First-principles data

Crystal & Symmetry & Case & Theory & Remark & Result & experiment \\
\hline
ε-InSe & - & - & evGW0@r²SCAN & - & calculated bandgap energy 1.38 eV & band gap = 1.31 eV (4 K, near-band-edge photoluminescence peak) \\
CsLaCdTe3 & Cmcm, #63 & - & DFT (r2SCAN) & - & atomic volume 41.0 Å³ per atom & volume = 39.28 Å³/atom (293 K, diffraction) \\
NbAlN & P4/nmm, #129 & - & BEEF-vdW & doubtful: the cell is unstable against strain in DFT & bulk modulus B 169 GPa & - \\
BaSr2PdO5 & Immm, #71 & - & DFT (r2SCAN) & - & a 3.953 Å; b-axis lattice constant 5.949 Å; unit-cell parameter c 11.74 Å; crystallographic density Dx 6.005 g/cc; average nearest-neighbor distance 2.225 Å & - \\
Sc2NiAl3 & R-3m, #166 & - & DFT (PBEsol) & - & E_form -0.57 eV/atom & - \\
BaSiBi2 & Cmcm, #63 & - & hybrid DFT (HSE06) & doubtful: it includes the strain energy of another functional's geometry & E_form -0.21 eV/atom & - \\
Sn3Se4Te2 & P3m1, #156 & - & HSE06+D3(BJ) & - & near-Fermi-level density of states (DOS, window half-width ≈ 0.2 eV) 0.372 states/eV per atom & - \\
Li2EuGeS4 & I-42m, #121 & -0.75% (100) biaxial strain & PET-OMat-S (machine-learned potential) & - & E(ε) − E(0) 0.574 meV/atom; direction-averaged in-plane stress σip (positive for tension) -0.602 GPa & - \\
tetragonal perovskite SrSnO3 & - & under 6 GPa pressure & PET-OMat-S (machine-learned potential) & - & atomic volume 13.2 Å³ per atom & SrSnO3 (Pnma) at ambient pressure: volume = 13.07 Å³/atom (diffraction) \\
Pu2Pd2In & P4/mbm, #127 & - & DFT (r2SCAN) & not the ground state & near-Fermi-level density of states (DOS, window half-width ≈ 0.2 eV) 1.137 states/eV per atom; DOS spin polarization near EF 44.41 %; maximum atom-resolved spin moment 4.894 μB & - \\
B2 CoGa & - & +1.2% uniaxial deformation along [001] & DFT-LDA & - & calculated bandgap energy 0.00 eV & - \\
Ba2AuIn7 & P-4m2, #115 & - & MS0 & doubtful: it includes the strain energy of another functional's geometry & E_form -0.52 eV/atom & - \\
Cu2InSeS2 & Cc, #9 & - & DFT (r2SCAN) & - & near-Fermi-level density of states (DOS, window half-width ≈ 0.4 eV) 0.473 states/eV per atom & - \\
Y2As & P4/nmm, #129 & - & DFT (PBEsol) & - & E_form -0.99 eV/atom & - \\
Hf4SiC5 & R3m, #160 & - & r²SCAN+rVV10 & - & near-Fermi-level density of states (DOS, window half-width ≈ 0.2 eV) 0.494 states/eV per atom & - \\
Zr6Ge2N & P-31m, #162 & +2% (11-20) biaxial strain & HISS & - & calculated bandgap energy 0.00 eV & - \\
Fr4K2ICl5 & P-3m1, #164 & under 6 GPa pressure & PET-MAD-S 1.6+D3(BJ) (machine-learned potential) & doubtful: it relaxed to a cell whose proportions differ from the given one's by over 8% & atomic volume 32.2 Å³ per atom & - \\
Cd2Hg3S2Te3 & Imm2, #44 & under 3 GPa pressure & DFT-LDA & - & near-Fermi-level density of states (DOS, window half-width ≈ 0.2 eV) 0.364 states/eV per atom & - \\
RbSeO2F & P21/m, #11 & - & hybrid DFT (HSE06) & - & calculated bandgap energy 5.20 eV & - \\
Co4Au5In & P4/mmm, #123 & at the lattice parameters of Co4Pt5In & hybrid DFT (HSE06) & doubtful: it relaxed to a cell whose proportions differ from the given one's by over 8% & near-Fermi-level density of states (DOS, window half-width ≈ 0.2 eV) 0.357 states/eV per atom; DOS spin polarization near EF -36.70 %; maximum atom-resolved spin moment 2.345 μB & - \\
SnGe4Te5 & Cm, #8 & -1% uniaxial deformation along [100] & CHGNet 0.3.0 (machine-learned potential) & doubtful & atomic volume 28.2 Å³ per atom & - \\
Ni4SnSb & P4mm, #99 & - & SevenNet-l3i5 (machine-learned potential) & - & G_Hill 28.12 GPa; E_Hill 78.66 GPa; elastic constant C11 161.7 GPa; elastic constant C12 102.7 GPa; elastic constant C13 110.3 GPa; elastic constant C33 205.5 GPa & - \\
TiSe2 & Pa-3, #205 & - & LDA+SOC & - & calculated bandgap energy 0.00 eV & TiSe2 (P-3m1): band gap = 0.07 eV \\
GeSiO4 & P-421m & -1.6% biaxial strain in the (100) plane & DFT (PBEsol) & - & E(ε) − E(0) 6.908 meV/atom; direction-averaged in-plane stress σip (positive for tension) -7.696 GPa & - \\
Ga3Al5PAs7 & R3m, #160 & - & PBEsol+D3 & - & calculated bandgap energy 1.22 eV & - \\
SrMgNi2Si2 & P-3m1, #164 & - & DFT (r2SCAN) & - & crystallographic density Dx 4.524 g/cc; average nearest-neighbor distance 2.555 Å; a 4.106 Å; unit-cell parameter c 7.178 Å; ⟨dNN⟩ (Ni site, 7-fold coordination) 2.471 Å & - \\
MnFe5 & Amm2, #38 & - & BEEF-vdW & - & calculated bandgap energy 0.00 eV & - \\
Pd3Ni5 & Cmmm, #65 & - & DFT (r2SCAN) & - & calculated bandgap energy 0.00 eV & - \\
BaSrCo4O8 & P-31m, #162 & - & DFT (r2SCAN) & not the ground state & E_form -1.76 eV/atom & - \\
double perovskite Ba2ScNbO6 & Fm-3m, #225 & - & DFT (PBEsol) & doubtful & direction-averaged hole mass mh (harmonic mean) 1.381 m0 & - \\
Sc5GaN6 & C2/m, #12 & +3% (001) biaxial strain & PET-MAD-S 1.6 (machine-learned potential) & - & atomic volume 11.6 Å³ per atom & - \\
Cu2GaAlO4 & P-3m1 & - & revTPSS & - & me* 0.52 m0 & - \\